Compound & Symmetry & System & Theory & Remark & Magnetization M [Bohr magnetons per atom] & observed \\
\hline
monoclinic Sn$_{7}$CuO$_{8}$ & Cm & - & vdW-DF-C09 & doubtful: the run may have ended in a false, metastable or unconverged electronic or spin state & 0.00 & - \\
yavapaiite-type BaMoP$_{2}$O$_{8}$ & - & +2% axial strain in the [001] direction & PBEsol+U & - & 0.17 & - \\
L21 Co$_{2}$MnGe & - & - & DFT-PBE & - & 1.25 & saturation moment per atom = 1.245 μB (5 K, SQUID magnetometry) \\
tetragonal MnCoPd$_{3}$Ni$_{3}$ & P$\bar{4}$m2 & biaxial ε$_{∥}$ = +3%, (100) plane & PW91 & - & 1.06 & - \\
orthorhombic Fe$_{2}$PtPd & Pmmm & - & DFT-r2SCAN & - & 1.74 & - \\
orthorhombic NiCdZn$_{2}$O$_{4}$ & Amm2 & - & WC & - & 0.26 & - \\
goethite (HFeO$_{2}$) & - & opposite spins on successive (010) layers & WC & - & 0.00 & - \\
Sr2HfRuO6 & P4/mmm & -1.5% biaxial strain in the (110) plane & DFT-PBE & - & 0.20 & - \\
cubic BaSrMgReO$_{6}$ & F$\bar{4}$3m & -0.75% axial strain in the [001] direction & DFT-PBE & - & 0.10 & - \\
orthorhombic CoAuIn$_{2}$ & Cmmm & - & DFT-PBEsol & doubtful & 0.23 & - \\
monoclinic CaCrCl$_{5}$ & C2/c & fixed CaTiCl$_{5}$ cell & DFT-PBE & - & 0.43 & - \\
tetragonal Mn$_{4}$CoB$_{2}$Si & I4/mcm & - & DFT-PBE & - & 1.21 & - \\
VNbS4 & - & sheet, +2% biaxial strain in its plane & optB86b-vdW & - & 0.22 & - \\
LuEu2Ge3 & Fddd & - & PBE+U & - & 2.38 & - \\
BaFeO3 & P63/mmc & - & WC & - & 0.40 & BaFeO3 (cubic perovskite, Pm-3m): saturation moment per atom = 0.7 μB (powder, in a saturating field, magnetisation) \\
CoZnS2 & Cm & - & DFT-PBEsol & - & 0.00 & - \\
monoclinic CrVCN & Cm & - & DFT-PBE & not the ground state & 0.00 & - \\
trigonal HgMn$_{3}$Te$_{4}$ & P$\bar{3}$m1 & ferromagnetic order & DFT-PBE & - & 1.37 & - \\
FeNiB & Ima2 & +3.6% biaxial strain in the (001) plane, other dimensions held & DFT-PBEsol & - & 0.77 & - \\
σ-Ni$_{2}$P$_{2}$O$_{7}$ & - & +2% equibiaxial strain in (001), other strain components zero & DFT-PBEsol & not the ground state & 0.36 & - \\
K2CoGaF7 & Imma & - & DFT-r2SCAN & - & 0.27 & - \\
orthorhombic Fe$_{2}$PtCo & Cmmm & - & DFT-r2SCAN & - & 1.97 & - \\
tetragonal Ca$_{2}$CuFeO$_{4}$ & P4/mmm & +3.6% equibiaxial strain in (001), other strain components zero & RPBE & - & 0.45 & - \\
orthorhombic Cr$_{2}$TaNbO$_{8}$ & Imm2 & - & DFT-PBE & - & 0.50 & - \\
MnSe & P63/mmc & +1% uniaxial strain along [0001] & DFT (LDA) & - & 0.00 & - \\
tetragonal Li$_{2}$VSe$_{2}$ & P$\bar{4}$m2 & P$\bar{4}$m2 site ordering, fraction of unlike pairs = 67% & DFT-r2SCAN & - & 0.60 & - \\
rhombohedral double perovskite Ba$_{2}$LaIrO$_{6}$ & - & biaxial ε$_{∥}$ = -2.4%, (0001) plane & DFT-HSE06 & - & 0.20 & - \\
trigonal CoNiGe & P3m1 & - & DFT-PBE & - & 0.16 & - \\
Fe2CoPd5 & P4/mmm & +0.75% biaxial strain in the (100) plane & DFT-PBEsol & - & 1.22 & - \\
hexagonal SbVTe$_{4}$ & P$\bar{6}$m2 & - & PBE+D3(BJ) & - & 0.15 & - \\
cubic Rb$_{2}$InNiF$_{6}$ & Fm$\bar{3}$m & - & DFT-r2SCAN & - & 0.11 & - \\
cubic SrLaFeTiO$_{6}$ & F$\bar{4}$3m & -1.5% axial strain in the [111] direction & DFT-PBEsol & - & 0.10 & - \\